NaZnPO4 (P21/c): calculated and measured properties

Volume: calculated: r²SCAN+rVV10 13.39 Å³/atom; PBEsol 13.78 Å³/atom; r²SCAN 13.63 Å³/atom | experiment: 12.75 Å³/atom (diffraction)